Within r2SCAN+rVV10, GeSi3H2Br2 (Pm) is found to have a net spin moment of 0.0 μB per atom.
Within r2SCAN+rVV10, Na₂Bi (Immm) is found to have a calculated band gap of 0.0 eV.
Within DFT-r2SCAN, Fe₉Co₁₇Al₆ (Fm3̄m) is found to have a density ρ of 7.57 g/cc, an E_compound − E_competing phases of -1 meV atom⁻¹, an E_coh of 4.84 eV atom⁻¹ and a total DOS at the Fermi energy of 0.16 per eV per atom.
BaPtAuSb₂ (P2₁/m) was studied in r2SCAN+rVV10, where its density ρ equals 10.29 g/cc, its E_compound − E_competing phases equals 4 meV atom⁻¹, its E_coh equals 4.38 eV atom⁻¹ and its total DOS at the Fermi energy equals 0.31 per eV per atom.
The (110) facet of ScPa₃N₄ (P4/nmm) was studied in DFT-r2SCAN, where its specific surface energy equals 1.6 J m⁻².
Within DFT-r2SCAN, In₈ZrRu(BO₃)₁₀ (P1) is found to have a formation energy per atom of -2.3 eV atom⁻¹.
Within DFT-r2SCAN, HfTaC₂ (I4₁/amd) is found to have a modulus of elasticity in shear of 220 GPa and a modulus of elasticity of 527 GPa. In the lab, HfTaC2 (alloy, Fm-3m) shows a Young's modulus of 549 GPa (95.7% dense).
Within HSEsol, PbCu16Be7Ge8Te32 (P1) is found to have a calculated band gap of 0.8 eV.
Y8CdMn7O24 (P-1) was studied in r2SCAN+U, where its net spin moment equals 0.7 μB per atom.
The (113) surface of Fe3Ni5Si (P4/mmm) was studied in DFT-r2SCAN, where its specific surface energy equals 2.3 J m⁻².
LiCd₅InS₇ (Pm) was studied in HSEsol, where its net spin moment equals 0.0 μB per atom.
Rh₃Bi₂ (C2/m) (non-spin-polarized) was studied in r2SCAN+rVV10, where its formation energy per atom equals 0.3 eV atom⁻¹.
Within DFT-r2SCAN, Sm₅Pt₂In (I4/mcm) (remark: 4f moments left out) is found to have a net spin moment of 0.1 μB per atom.
Within DFT-HSE06, K₂SrBr₄ (Pbam) is found to have a calculated band gap of 5.5 eV.
Hf₂TaO₅N (P1̄) was studied in DFT-HSE06, where its calculated band gap equals 4.1 eV.
NaGdMg2(BF4)8 (C2/m) was studied in r2SCAN+rVV10, where its mean atomic volume equals 12 Å^3/atom.
Within DFT-r2SCAN, CaMgS2 (Pmmn) is found to have a mean atomic volume of 20 Å^3/atom.
Within DFT-r2SCAN, Y5Si4 (Pnma) is found to have a formation energy per atom of -0.8 eV atom⁻¹.
CsNaGeSi5As6 (P21/m) was studied in DFT-HSE06, where its calculated Eg^dir equals 1.90 eV.
Pd₆B (R3̄) was studied in DFT-r2SCAN, where its mean atomic volume equals 14 Å^3/atom.
La₆Rh₅ (P3̄1c) was studied in DFT-r2SCAN, where its density ρ equals 7.54 g/cc, its E_compound − E_competing phases equals 12 meV atom⁻¹, its E_coh equals 5.37 eV atom⁻¹ and its total DOS at the Fermi energy equals 0.52 per eV per atom.
Within DFT-r2SCAN, LiBaB₃O₆ (C222₁) is found to have a mean atomic volume of 14 Å^3/atom.
ordered In₁.₅Al₅.₅O₉ (R32) was studied in r2SCAN+rVV10, where its net spin moment equals 0.0 μB per atom.
Within r2SCAN+rVV10, interstitial Ag (Agᵢ) in ordered Mg₀.₂₅Hg₀.₅Cd₀.₂₅Se (I4̄2m) is found to have a relaxation volume of one Ag interstitial of 18.4 Å3 and a change in total magnetization of the cell upon insertion of one Ag atom of 0.00 μB.
Within DFT-r2SCAN, AgSbSiO₅ (C2/c) is found to have a net spin moment of 0.0 μB per atom.
The (001) facet of FeNiSn (Cmcm) was studied in DFT-r2SCAN, where its work function equals 4.1 eV.
Within r2SCAN+rVV10, Sr₁₁Sb₄Te₅ (Cc) is found to have a net spin moment of 0.0 μB per atom.
Within r2SCAN+rVV10, PbHfO3 (R3c) is found to have a mean atomic volume of 14 Å^3/atom. Experimentally, PbHfO3 (Pbam) has a volume of 14.12 Å³/atom (diffraction).
Sr₇PbCu₁₆O₂₄ (Pmmm) was studied in r2SCAN+U, with HSE06's ε∞, where its static εr equals 14.
Within DFT-r2SCAN, Y₆Ni₂₃ (Fm3̄m) is found to have a bulk modulus B0 of 134 GPa.
SmAlO3 (Pnma) was studied in DFT-r2SCAN, where its modulus of elasticity in shear equals 125 GPa and its modulus of elasticity equals 309 GPa. Experiment gives it a shear modulus of 123 GPa (perovskite, isotropic aggregate).
Within DFT-r2SCAN, the (111) facet of TaGa₂Al (P4/mmm) is found to have a specific surface energy of 0.4 J m⁻².